First-principles data

crystal, space group, case, method, remark, result, experiment
W2MoCrN4, P-3m1, -, r2SCAN meta-GGA, doubtful, density of states N(E) averaged over approximately EF ± 0.4 eV 0.463 states/eV per atom, -
KHgAs, P63/mmc, "Ga substituting for Hg, 1 in 8", r2SCAN meta-GGA, -, ΔE_sub 0.18 eV, -
SnSi2, "Cm, no. 8", "substitutional Ga impurity at the Sn site (Ga_{Sn}) (site 3 of 4), 1 out of 12", DFT (PBE), doubtful: it includes the strain energy of another functional's geometry, ΔE_sub -0.23 eV, -
Se, "P3121, no. 152", "I at a substitutional site (I_{Se}), -1% biaxial strain in the (0001) plane, 1/27 doping", SevenNet-0 (machine-learned potential), -, ΔE_sub -0.03 eV, -
CoAg3Al6, "P3m1, no. 156", "substitutional Pb impurity at the Al site (Pb_{Al}) (next to 1 Co), 1 out of 18", optB88-vdW, doubtful: it includes the strain energy of another functional's geometry, ΔE_sub 1.53 eV, -
SrAl4, "I4/mmm, no. 139", "neutral vacancy on the Sr sublattice (V_{Sr}), 25-atom supercell, Sr-rich conditions", WC, doubtful: it includes the strain energy of another functional's geometry, ΔEf 3.07 eV, -
TiSiC2, "P63mc, no. 186", -, DFT (PBEsol), -, volume per atom 11.6 Å^3/atom, -
GeSb2Te4, "R-3m, no. 166", "substitutional In impurity at the Ge site (In_{Ge}), 1 out of 4", PET-MAD-S 1.6 (machine-learned potential), -, ΔE_sub -0.98 eV, -
ordered AlAs0.5Sb0.5, "Pmn21, no. 31", "substitutional P impurity at the As site (P_{As}), 1 out of 8", HSE06@PBE, -, calculated widest band gap in the vicinity of the Fermi level 1.401 eV; calculated ε(lowest unoccupied) − ε(highest occupied) 1.401 eV, -
IrSn2, "Fm-3m, no. 225", "substitutional Pt impurity at the Ir site (Pt_{Ir}), 12.5% Pt substitution", DFT (PBE), -, "lattice constant a 6.454 angstrom; doped-site bond distance d_avg, averaged over the 8 nearest neighbours 2.831 angstrom; relative change in volume per atom 0.712 %", -
HgSe, -, "(110)-oriented film, ~9 Å thick, outermost Se replaced by S", HSE06 hybrid DFT, -, calculated band gap 1.31 eV, -
(11-20)-oriented Cs2PtCl3I3 surface, "R3m, no. 160", 8.0 Å slab, DFT (PBEsol), -, E_vac − E_VBM 5.75 eV, -
ordered BaSe0.75S1.25, "P1, no. 1", "substitutional Cl impurity at the S site (Cl_{S}) (site 4 of 5), 1 out of 15", DFT-LDA, -, calculated ε(lowest unoccupied) − ε(highest occupied) 0.000 eV, -
InCuGa2O4, P-6m2, "Hg substituting for Ga, 1 in 8", DFT (PBEsol), -, "lattice constant a 3.044 angstrom; c 12.25 angstrom; doped-site bond distance d_avg, averaged over the 6 nearest neighbours 2.234 angstrom; relative change in volume per atom 4.050 %", -
CdAlCrS4, "Imma, no. 74", -, DFT (PBE), -, polycrystalline longitudinal sound velocity 5.720 km s⁻¹; S-wave velocity of the polycrystalline material 2.969 km s⁻¹; θD from elastic constants 366.2 K, -
La3AgGeS7, P63, -, r2SCAN meta-GGA, -, volume per atom 23.3 Å^3/atom, -
ZrSnS4, "P3m1, no. 156", "substitutional In impurity at the Sn site (In_{Sn}), 1 out of 4", PBE+D3(BJ), -, ΔE_sub 0.84 eV, -
MnBi2Te4, "R-3m, no. 166", "ultrathin sheet, N = 2 layers", DFT-LDA, -, maximum local spin moment 4.409 μ_B, -
WReSe4, "P-1, no. 2", -, DFT (PBE), -, density of states N(E) averaged over approximately EF ± 0.4 eV 0.302 states/eV per atom, -
(1 1 0)-oriented ordered Si0.5Ge0.5O2 surface, "C2221, no. 20", 10.0 Å slab, DFT (PBEsol), -, mean nearest-neighbour distance 1.673 angstrom; shortest interatomic distance 1.631 angstrom, -
(1 0 0)-oriented MnP surface, "Pnma, no. 62", 5.1 Å slab, DFT-LDA, -, workfunction 4.90 eV, -
(11-20)-oriented PbSiGe2 surface, "R3m, no. 160", 6.3 Å slab, DFT (PBE), -, surface energy 0.47 J/m^2, -
rutile GeO2, "P42/mnm, no. 136", -, rigid-ion Morse (force field), -, volume per atom 9.4 Å^3/atom, volume = 9.26 Å³/atom (diffraction)
ZrTiN2, P4/mmm, -, BLYP, -, density of states N(E) averaged over approximately EF ± 0.2 eV 0.413 states/eV per atom; mean Fermi speed 7.316 10⁵ m/s, -